crystal  space group  system  theory  remark  result  experiment
Mg2Pt9Sb  P4/mmm  neutral V_Mg defect, supercell size: 24 atoms  r²SCAN+SOC  -  near-Fermi-level density of states (DOS, window half-width ≈ 0.4 eV) 0.674 states/eV per atom  -
LaNbO4  Cmc21  -  SCAN+rVV10  doubtful: it includes the strain energy of another functional's geometry  ΔHf -3.53 eV atom⁻¹  -
Fe4Hf3Ta  P4/mmm  -  PBEsol+DMFT  -  max. long-lived d moment (PM state) 0.508 μB; maximum instantaneous local moment of a d shell 1.750 μB  -
MgPd9Zn2  P4/mmm  Hg_Zn defect, 1 of 8 replaced  r2SCAN  -  unit-cell edge length a 3.906 angstrom; lattice parameter c 11.71 angstrom; average distance from the impurity site to the 12 nearest atoms 2.808 angstrom; atomic volume change ΔΩ/Ω0 0.949 %  -
Ir2Rh3  P21/m  (010) surface, 3.8 Å film  r²SCAN+SOC  -  work function 5.32 eV  -
MgAgInSe2S  Cm  -  SCAN  -  reciprocal of the direction-averaged inverse hole effective mass 0.895 mₑ  -
LaMgNO  Pmc21  Al_Mg defect, 1 of 8 replaced  PBEsol+D3  doubtful: it includes the strain energy of another functional's geometry  energy of substitution -0.27 eV  -
GaMn2Zn  Fm-3m  (110)-oriented surface, 6.2 Å slab  r²SCAN+rVV10  -  net magnetic moment μ 2.01 μB per atom  -
MgS2Sc  R-3m  -  PBEsol  -  bulk modulus 91 GPa  -
AmP  Fm-3m  (110)-oriented surface, 11.9 Å slab  HSE06  -  calculated VBM–CBM gap 0.00 eV  -
NaCl-type AsLa  -  -  PBEsol  -  volume per atom 28.5 Å³/atom  volume = 28.72 Å³/atom (diffraction)
ordered Fe2Ga0.5Al2.5  P4/mmm  (110)-oriented surface, 6.2 Å slab  SevenNet-0 (machine-learned potential)  -  surface energy 1.61 J m⁻²  -
Y2PbTe4  C2/m  (001) surface, 13.6 Å film  HSE06  -  calculated VBM–CBM gap 0.88 eV  -
BaBi3Pd2  R-3m  neutral N_i defect, supercell size: 24 atoms  r²SCAN+SOC  -  near-Fermi-level density of states (DOS, window half-width ≈ 0.4 eV) 0.403 states/eV per atom  -
Ba8Mg  I4/mmm  (110)-oriented surface, 10.1 Å slab  PET-OMat-S (machine-learned potential)  -  surface energy 0.19 J m⁻²  -
ordered LiCl0.5Br0.5  P-4m2  -  OFR2  -  calculated maximum gap around the Fermi energy 5.396 eV; calculated ε(lowest unoccupied) − ε(highest occupied) 5.396 eV  -